Simulation summary

## CMnRh3 [Pm-3m, no. 221]
DFT-r2SCAN results
atomic volume: 13.1 Å³ per atom

## AgCl5Fe [P-1, no. 2]
r²SCAN+rVV10 results
atomic volume: 26.2 Å³ per atom

## orthorhombic BaS3V [Cmc2_1, no. 36]
DFT-r2SCAN results
atomic volume: 23.3 Å³ per atom
experimental value: volume = 21.73 Å³/atom (diffraction)

## ordered Cs0.8Rb0.2Au [I4/m, no. 87]
DFT-PBE results
atomic volume: 50.0 Å³ per atom